Simulation summary

Crystal  Symmetry  System  experimental value  Method  Mean atomic volume [Å^3/atom]
cubic carbon  Fd-3m  pressurized to 6 GPa  C (Fd-3m) at ambient pressure: volume = 5.67 Å³/atom (293 K, diffraction)  PBE  5.6
NaIn  Fd-3m  -1.2% biaxial strain in the (001) plane  unstrained NaIn (Fd-3m): volume = 24.63 Å³/atom (diffraction)  PBE  25.5
wurtzite InN  P63mc  -  volume = 15.39 Å³/atom (diffraction)  PBEsol  15.4
Cu  Fm-3m  -  volume = 11.81 Å³/atom (diffraction)  rVV10  12.2
α-alane (aluminum hydride)  -  (0001) in-plane biaxial strain of -0.75%  unstrained AlH3 (Pnnm): volume = 9.52 Å³/atom (293 K, diffraction)  PBEsol  7.9
gamma-TiCu  P4/nmm  (110) in-plane biaxial strain of -2.4%  unstrained TiCu (P4/nmm): volume = 14.22 Å³/atom (diffraction)  PBEsol  13.4
zinc-blende aluminum phosphide  F-43m  (001) in-plane biaxial strain of +2.4%  -  PBEsol  20.9
cubic zinc telluride  -  pressurized to 3 GPa  ZnTe (F-43m) at ambient pressure: volume = 28.22 Å³/atom (diffraction)  LDA  25.5